First-principles data

## Sn [Cmce], no spin
r2SCAN results
cell volume per atom: 34.6 Å³ per atom
observed: Sn (I41/amd): volume = 27.06 Å³/atom (298 K, diffraction)

## L21 Ni2TaGa
r2SCAN+rVV10 results
cell volume per atom: 12.9 Å³ per atom
observed: volume = 13.05 Å³/atom (diffraction)

## K3NaFeCl6 [#12]
r2SCAN+U+rVV10 results
cell volume per atom: 28.1 Å³ per atom
observed: K3NaFeCl6 (R-3c): volume = 25.49 Å³/atom (10 K, diffraction)

## CaNiSi3 [#107]
r2SCAN results
cell volume per atom: 15.9 Å³ per atom

## Bi2CuMnO6 [#14]
r2SCAN results
cell volume per atom: 11.8 Å³ per atom

## CsPbBiF6 [#2]
r2SCAN results
cell volume per atom: 19.2 Å³ per atom

## CdWCl6 [P-6m2], no spin
r2SCAN+D4 results
cell volume per atom: 34.8 Å³ per atom

## Fe3Rh3Si2 [#115]
r2SCAN results
cell volume per atom: 12.6 Å³ per atom

## Li2Co3F12 [P1]
r2SCAN+U results
cell volume per atom: 10.5 Å³ per atom

## Pr2NiSiO6 [#148]
r2SCAN results
cell volume per atom: 10.9 Å³ per atom

## La2Fe13Si4 [#12]
PBE results
cell volume per atom: 13.8 Å³ per atom

## Cs3Cu3Sb2 [#166]
r2SCAN results
cell volume per atom: 35.0 Å³ per atom

## ScFe2Ga [#225]
PBE results
cell volume per atom: 13.8 Å³ per atom

## K2FeCl6 [#225]
r2SCAN+U+rVV10 results
cell volume per atom: 24.4 Å³ per atom

## AcOBr (actinium oxybromide) [#129]
vdW-DF3-opt2 results
cell volume per atom: 22.9 Å³ per atom
observed: volume = 22.62 Å³/atom (diffraction)

## LaAuSb2 [#129]
r2SCAN results
cell volume per atom: 26.5 Å³ per atom
observed: volume = 25.66 Å³/atom (diffraction)